Calculated properties

formula, symmetry, case, functional, result, observed
Ru4Mn8Nb11Hf, I4/mmm, -, r²SCAN, lattice constant a 6.181 Å; lattice constant c 18.63 Å, -
CuSc4Te, P21/m, -, r²SCAN, lattice constant a 5.759 Å; unit-cell parameter b 6.031 Å; lattice constant c 8.058 Å; conventional unit-cell parameter β 109.9 °, -
ordered Ga0.75Al0.25As, P3m1, "Te_As (site 6 of 8), sublattice concentration 1/24", r²SCAN, lattice constant a 4.033 Å; lattice constant c 26.34 Å; average of the 4 shortest interatomic distances from the doping site 2.705 Å; relative change in volume per atom 1.785 %, -
Al2Mg2Se5, P-3m1, "Sn_Al, sublattice concentration 1/8", r²SCAN+D3(BJ), lattice constant a 3.895 Å; lattice constant c 16.03 Å; average of the 4 shortest interatomic distances from the doping site 2.668 Å; relative change in volume per atom 2.105 %, -
hexagonal close-packed ruthenium, -, "Sb_Ru, sublattice concentration 1/36", r²SCAN, lattice constant a 2.716 Å; lattice constant c 4.293 Å; average of the 12 shortest interatomic distances from the doping site 2.752 Å; relative change in volume per atom 1.245 %, -
gallium tantalate, I41md, -, r²SCAN, lattice constant a 6.559 Å; lattice constant c 6.051 Å, -
Ni5Mo, F-43m, "Nb_Mo, sublattice concentration 1/4", r²SCAN, lattice constant a 6.484 Å; average of the 16 shortest interatomic distances from the doping site 2.734 Å; relative change in volume per atom 0.657 %, -
Pd3TiCa2Sb4, P-4m2, -, r²SCAN, lattice constant a 4.445 Å; lattice constant c 11.59 Å, -
orthorhombic KCNS, -, -, r²SCAN, lattice constant a 6.693 Å; unit-cell parameter b 6.658 Å; lattice constant c 7.500 Å; mass density 1.931 g/cc; average nearest-neighbor distance 1.737 Å; min. internuclear distance 1.186 Å, "a = 6.66, b = 6.635, c = 7.58 Å (diffraction, on the paper's own axes), density = 1.886 g/cm³ (orthorhombic, 287 K)"
CsCl-type ruthenium monosilicide, Pm-3m, "Li_Si, sublattice concentration 1/16", r²SCAN, lattice constant a 2.907 Å; average of the 8 shortest interatomic distances from the doping site 2.578 Å; relative change in volume per atom -0.667 %, -
MgZnBi, -, sheet, r²SCAN, lattice constant a 4.743 Å; distance between the outermost atomic planes 4.657 Å, -
ordered In0.25Ga0.5Al0.25P, Pmm2, "Pb_In, sublattice concentration 1/4", r²SCAN, lattice constant a 3.938 Å; unit-cell parameter b 3.945 Å; lattice constant c 11.28 Å; average of the 4 shortest interatomic distances from the doping site 2.672 Å; relative change in volume per atom 1.310 %, -
HfCuTlSe3, Cmcm, "Cd_Tl, 16.7% Cd doping", r²SCAN, lattice constant a 3.838 Å; unit-cell parameter b 14.57 Å; lattice constant c 10.14 Å; average of the 12 shortest interatomic distances from the doping site 3.512 Å; relative change in volume per atom -1.118 %, -
Cd3HgSe4, Pmn21, "As substituting for Se (site 1 of 3), 1 in 16", r²SCAN, lattice constant a 8.649 Å; unit-cell parameter b 7.515 Å; lattice constant c 7.134 Å; average of the 4 shortest interatomic distances from the doping site 2.580 Å; relative change in volume per atom -0.218 %, -
WSi3C4, Cm, -, r²SCAN, lattice constant a 10.59 Å; unit-cell parameter b 3.060 Å; lattice constant c 5.522 Å; mass density 5.933 g/cc; average nearest-neighbor distance 1.892 Å; conventional unit-cell parameter β 98.68 °, -
stannite CZTSe, -, "Rh_Cu, sublattice concentration 1/8", r²SCAN, lattice constant a 5.713 Å; lattice constant c 11.41 Å; average of the 4 shortest interatomic distances from the doping site 2.433 Å; relative change in volume per atom 0.714 %, -
Cu3AsTe4, Pmn21, "Pb_As, sublattice concentration 1/4", r²SCAN, lattice constant a 8.453 Å; unit-cell parameter b 7.275 Å; lattice constant c 7.001 Å; average of the 4 shortest interatomic distances from the doping site 2.889 Å; relative change in volume per atom 1.735 %, -
InBP2, P3m1, -, r²SCAN, lattice constant a 3.647 Å; lattice constant c 12.63 Å; mass density 4.282 g/cc; average nearest-neighbor distance 2.173 Å; min. internuclear distance 1.957 Å, -
ordered Cd0.25Zn0.75Te, P-4m2, "Bi_Te (next to 2 Cd and 2 Zn), sublattice concentration 1/16", r²SCAN, lattice constant a 4.366 Å; lattice constant c 12.69 Å; average of the 4 shortest interatomic distances from the doping site 2.760 Å; relative change in volume per atom 0.268 %, -
chromium dinitride, P63/mmc, "Nb_Cr, sublattice concentration 1/18", r²SCAN, lattice constant a 2.735 Å; lattice constant c 7.352 Å; average of the 6 shortest interatomic distances from the doping site 2.053 Å; relative change in volume per atom 1.971 %, -
Ni7Cr, Fm-3m, "Co_Ni (next to 12 Ni), sublattice concentration 1/28", r²SCAN, lattice constant a 7.016 Å; average of the 12 shortest interatomic distances from the doping site 2.476 Å; relative change in volume per atom 0.019 %, -
Ir3FeLa2P4, P-4m2, "Ru_Fe, sublattice concentration 1/4", GGA-PBEsol, lattice constant a 4.149 Å; lattice constant c 9.497 Å; average of the 4 shortest interatomic distances from the doping site 2.482 Å; relative change in volume per atom 0.477 %, -
Mn2CdBr6, -, "S_Br in a sheet, sublattice concentration 1/24", r²SCAN, lattice constant a 6.738 Å; distance between the outermost atomic planes 3.256 Å; average of the 3 shortest interatomic distances from the doping site 2.431 Å; relative change in area per atom -1.236 %, -
A15 AuTa3, -, "Nb_Au, sublattice concentration 1/8", r²SCAN, lattice constant a 5.217 Å; average of the 12 shortest interatomic distances from the doping site 2.894 Å; relative change in volume per atom 0.368 %, -
tetragonal WO3, P4/ncc, "Zn substituting for W, 1 in 8", r²SCAN, lattice constant a 5.478 Å; lattice constant c 7.530 Å; average of the 5 shortest interatomic distances from the doping site 1.991 Å; relative change in volume per atom 4.324 %, -
Nb5Al, Cmmm, -, r²SCAN, lattice constant a 4.502 Å; unit-cell parameter b 13.68 Å; lattice constant c 3.438 Å; mass density 7.708 g/cc; average nearest-neighbor distance 2.809 Å; min. internuclear distance 2.783 Å, -
stannite Cu2CdSnS4, I-42m, "erbium on the tin site, 1 in every 4 substituted", GGA-PBEsol, lattice constant a 5.517 Å; lattice constant c 10.97 Å; average of the 4 shortest interatomic distances from the doping site 2.570 Å; relative change in volume per atom 0.792 %, -
Mo2W2TaSi10, I4/mmm, "Sb_Si (next to 1 Mo, 5 Si and 4 W), 10% Sb doping", r²SCAN, lattice constant a 3.261 Å; lattice constant c 40.29 Å; average of the 10 shortest interatomic distances from the doping site 2.837 Å; relative change in volume per atom 5.058 %, -
ZnAu4Mg2Ba, R-3m, "Al_Mg, 12.5% Al doping", r²SCAN, lattice constant a 4.528 Å; lattice constant c 29.18 Å; average of the 7 shortest interatomic distances from the doping site 2.699 Å; relative change in volume per atom -0.440 %, -
ordered Cd0.875Zn0.125S0.25Se0.75, Pm, "Cl_S (next to 3 Cd and 1 Zn), sublattice concentration 1/4", r²SCAN, lattice constant a 7.407 Å; unit-cell parameter b 4.270 Å; lattice constant c 14.20 Å; average of the 4 shortest interatomic distances from the doping site 2.747 Å; relative change in volume per atom 1.971 %, -
BaH5O3Cl, P4/nmm, -, r²SCAN+D3(BJ), lattice constant a 4.491 Å; lattice constant c 11.36 Å, -
MoTaSi, P-62m, -, r²SCAN, lattice constant a 6.911 Å; lattice constant c 3.314 Å, -